First-principles data

Within r2SCAN, KPSe5Ti (C2/m) is found to have a heat of formation of -0.9 eV atom⁻¹.
ThSi2-type Si2Y was studied in r²SCAN+rVV10, where its heat of formation equals -0.6 eV atom⁻¹.
Within r2SCAN, Zr7N8 (P-1) is found to have a heat of formation of -1.9 eV atom⁻¹.
Within LDA, Co3Ga3V2 (Immm) is found to have a heat of formation of -0.3 eV atom⁻¹.
Experiment gives Ca2V2O7 (P-1) a formation enthalpy of -3088.6 kJ/mol (298 K). Ca2V2O7 (P-1) was studied in r²SCAN+rVV10, where its heat of formation equals -3.1 eV atom⁻¹.
HfSiV (I4/mmm) was studied in r2SCAN, where its heat of formation equals -0.8 eV atom⁻¹.
Within r2SCAN, Fe3Pd4 (C2/m) is found to have a heat of formation of -0.1 eV atom⁻¹.
Experiment gives Cu3Al (phase not stated) a formation enthalpy of -16.8 kcal/mol (298 K). L12 Cu3Al (Pm-3m) was studied in r2SCAN, where its heat of formation equals -0.2 eV atom⁻¹.
Within r²SCAN+rVV10, PSiY2 (Cmcm) is found to have a heat of formation of -1.4 eV atom⁻¹.
TaTi2Tl (P4/mmm) was studied in r2SCAN, where its heat of formation equals 0.0 eV atom⁻¹.
Measurements on Na4O4Si (P-1) find a formation enthalpy of -2100 kJ/mol (298 K, Kubaschewski's thermochemical tables). Within HSE06, Na4O4Si (P-1) is found to have a heat of formation of -2.1 eV atom⁻¹.
AcN (Fm-3m) was studied in r2SCAN, where its heat of formation equals -1.3 eV atom⁻¹.
Within r²SCAN+rVV10, In2LiPS2 (I-4m2) is found to have a heat of formation of -0.9 eV atom⁻¹.
S3Tb4Te (P6_3/mmc) was studied in r²SCAN+rVV10, where its heat of formation equals -2.2 eV atom⁻¹.
Within r²SCAN+rVV10, Bi6O16P2Ti (C2) is found to have a heat of formation of -2.0 eV atom⁻¹.
In the lab, V3O5 (P2/c) shows a formation enthalpy of -1933 kJ/mol (298 K). high-temperature V3O5 (C2/c) was studied in r2SCAN, where its heat of formation equals -2.7 eV atom⁻¹.
Within r2SCAN, CoGa3GeY (I4mm) is found to have a heat of formation of -0.5 eV atom⁻¹.
Within vdW-DF3-opt2, Ca2Zn (I4/mmm) is found to have a heat of formation of -0.2 eV atom⁻¹.
Within r2SCAN, BaGe5 (Imma) is found to have a heat of formation of -0.2 eV atom⁻¹.
Within r2SCAN, GeS3Tl2 (P-1) is found to have a heat of formation of -0.5 eV atom⁻¹.
Within r2SCAN, B4Fe2Mo (Immm) is found to have a heat of formation of -0.3 eV atom⁻¹.
Within r²SCAN+rVV10, BaClS (Immm) is found to have a heat of formation of -2.3 eV atom⁻¹.
Ti6Al2O (Fm-3m) was studied in r2SCAN, where its heat of formation equals -0.9 eV atom⁻¹.
When Bi2Se3 (R-3m) is measured, the formation enthalpy is -145.5 kJ/mol (298.15 K, selected average of experimental determinations). Bi2Se3 (Pnma) was studied in HSE06+D3, where its heat of formation equals -0.4 eV atom⁻¹.
In the lab, CdTe (F-43m) shows a formation enthalpy of -22.1 kcal/mol (zincblende). Within r2SCAN, CdTe is found to have a heat of formation of -0.6 eV atom⁻¹.
C3Mo2Pu2 (C2/m) was studied in r2SCAN, where its heat of formation equals -0.3 eV atom⁻¹.
Within r²SCAN+U, Ba2MnO6Te (Fm-3m) is found to have a heat of formation of -2.4 eV atom⁻¹.
Ge2Te3 (P-3m1) was studied in optB86b-vdW, where its heat of formation equals 0.0 eV atom⁻¹.
Ir3Th7 (P6_3mc) was studied in r2SCAN, where its heat of formation equals -0.7 eV atom⁻¹.
Cd4HgSe5 (R3m) was studied in HSE06+D3, where its heat of formation equals -0.6 eV atom⁻¹.
BaMnS2 (Pnma) was studied in r2SCAN, where its heat of formation equals -1.8 eV atom⁻¹.
Within r2SCAN, NbO6SbTi (Cc) is found to have a heat of formation of -2.6 eV atom⁻¹.